DFT results

[PBE0] B4C in Cm: bulk modulus K = 252 GPa; vs observed: B4C (R-3m): bulk modulus 241 GPa (polycrystal, 295 K, ultrasonic pulse-echo overlap)
[revPBE+D3] inverse spinel Fe2CoO4 in #74 (remark: D3 may have made this false): bulk modulus K = 172 GPa; vs observed: Fe2CoO4 (Fd-3m): bulk modulus 185.7 GPa